How well do first-principles methods describe C4H10N2S (P21/c)?

Volume
- calculated, r2SCAN+rVV10: 8.81 Å³/atom
- measured: 9.21 Å³/atom (100 K, diffraction)